## karrooite (MgTi2O5) (Cmcm), -1% biaxial strain in the (100) plane
GFN1-xTB (tight binding) results
volume: 9.8 Å³/atom
experiment: unstrained MgTi2O5 (Cmcm): volume 11.37 Å³/atom (diffraction)

## HfO<sub>8</sub>Ta<sub>3</sub> (C2/m)
PET-OMat-S (machine-learned potential) results
volume: 12.2 Å³/atom